| Formula | Symmetry | Case | Method | Result | lab value |
|---|---|---|---|---|---|
| MgNb2B6 | P6/mmm | - | RPA@r2SCAN | E_f -0.6 eV/atom | - |
| Fr4AgBr3 | Cmmm | - | PBEsol | electron effective mass 0.48 m₀ | - |
| HgZn4S3Te2 | Imm2 | - | vdW-DF-C09 | electron effective mass 0.08 m₀ | - |
| HgPb3Se3Te | R3m | - | HSE06 | computed energy band gap 1.1 eV | - |
| Pb3CdSe2Te2 | R3m | - | PBEsol | volume per atom 38 Å³ per atom | - |
| BCl | P42/nmc | at 1.5 GPa | DD-RSH-CAM | computed energy band gap 5.6 eV | - |
| manganese(II) oxide (MnO) | P63mc | lattice parameters set to CdO values | TPSS | computed energy band gap 0.0 eV | unstrained MnO (Fm-3m): band gap = 3.6 eV |
| Zr3Se2 | I4/mmm | - | rVV10 | volume per atom 23 Å³ per atom | - |